Computed values

At the rev-vdW-DF2 level, Ga8Te5Se3 in Pm (ordered, space group Pm, 53% unlike pairs) shows a volume per atom of 28.7 A^3/atom. At the HSE06 level, Sc2Te3 in Fddd (+1.5% biaxial strain in the (100) plane, other dimensions held) shows a mean nearest-neighbour (NN) spacing of 2.910 Å, a d_min(Te–first shell) of 2.906 Å and a longest Te bond length in the first coordination shell of 2.989 Å. At the HSE06 level, tetragonal rutile VO2 (+3% [001]/[100] shear strain) (remark: doubtful: the cells may be in different spin or electronic states, so their differences needn't come from the stated change) shows a largest on-site spin moment of 0.899 μB and a strain energy per atom of -28.50 meV per atom. According to LDA, BaCdAsF in P4/nmm (ε_[001] = +1.5%, uniaxial) has a volume per atom of 22.0 A^3/atom. At the PBEsol level, Ca2Ni3Ga in R-3m (remark: without LO-TO splitting) shows a maximum zone-center phonon frequency (no LO-TO splitting) of 243 1/cm. According to vdW-DF-cx, CsCl-type IrAl (under 12 GPa pressure) (remark: without LO-TO splitting) has a maximum zone-center phonon frequency (no LO-TO splitting) of 320 1/cm. At the HSE06 level, CoCuSn6 in R-3 shows a volume per atom of 23.0 A^3/atom. At the PBEsol level, NaCuBi2O2Se2 in P-4m2 (remark: doubtful) shows a hole eff. mass (directional harmonic avg.) of 0.641 m_0. At the PBEsol+DMFT level, C14H8Fe2N6O4S4 in P-1 (at 6 GPa) shows a calculated energy band gap of 0.47 eV. According to r2SCAN, Fe6RuGe in P4/mmm has a calculated energy band gap of 0.00 eV. At the r2SCAN level, HfMo3N4 in C2/m (ε_[001] = -3%, uniaxial) shows a volume per atom of 10.3 A^3/atom. At the PET-OMat-S (machine-learned potential) level, Mn4CoAl5 in P4/mmm shows a B0 of 146 GPa. According to rigid-ion Morse (force field), CaZrO3 in R-3c (remark: without LO-TO splitting) has a maximum zone-center phonon frequency (no LO-TO splitting) of 928 1/cm. According to MACE-MPA-0 (machine-learned potential), Ta2Cr in I4/mmm has a Hill shear modulus of 86.67 GPa, a Young's modulus E in the Hill approximation of 232.6 GPa, a c11 of 407.4 GPa, a c12 of 178.8 GPa, a c13 of 165.8 GPa and a c33 of 370.7 GPa. At the HSE06 level, Ba3Mg2Cu2As4 in P-3m1 (ε_[11-20] = -1%, uniaxial) shows a calculated energy band gap of 0.82 eV. According to PBEsol, CsRbNiF5 in Imm2 has a ΔEf of -2.22 eV/atom. According to HSE06, Cu4AlInS6 in Cm (uniaxially strained by +2% along [001], zero transverse strain) has a density of states N(E) averaged over approximately EF ± 0.4 eV of 0.421 states/eV per atom, a strain energy per atom of 2.679 meV per atom and a uniaxial stress (tension positive) of 2.213 GPa. According to optPBE-vdW, rhombohedral KNbO3 (+1.5% [11-20]/[1-100] shear strain) has a calculated Eg^dir of 3.209 eV. At the LDA level, Ga5P3As2 in C2 (-3% biaxial strain in the (010) plane, other dimensions held) shows an electron band mass of 0.30 m_0. As measured, C10H8Cl2CuI2N2 (P-1) has a volume of 13.66 Å³/atom (120 K, diffraction). According to rVV10, C10H8Cl2CuI2N2 in P-1 has a volume per atom of 13.4 A^3/atom. At the r2SCAN level, MgIrLi2 in I4/mmm (remark: without LO-TO splitting) shows a maximum zone-center phonon frequency (no LO-TO splitting) of 446 1/cm. At the WC level, Ti2FePtCo2Al2 in P-4m2 shows a calculated energy band gap of 0.00 eV. At the SevenNet-0 (machine-learned potential) level, RbTlSc2Te4 in P-6m2 shows a Hill shear modulus of 11.90 GPa, a Young's modulus E in the Hill approximation of 31.09 GPa, a c11 of 41.58 GPa, a c12 of 17.37 GPa, a c13 of 19.46 GPa and a c33 of 45.41 GPa. At the PBEsol level, CoPt3 in P4/mmm shows a cell length a of 2.713 Å, a lattice parameter c of 7.600 Å, a mass density of 19.12 g/cm³ and a mean nearest-neighbour (NN) spacing of 2.627 Å.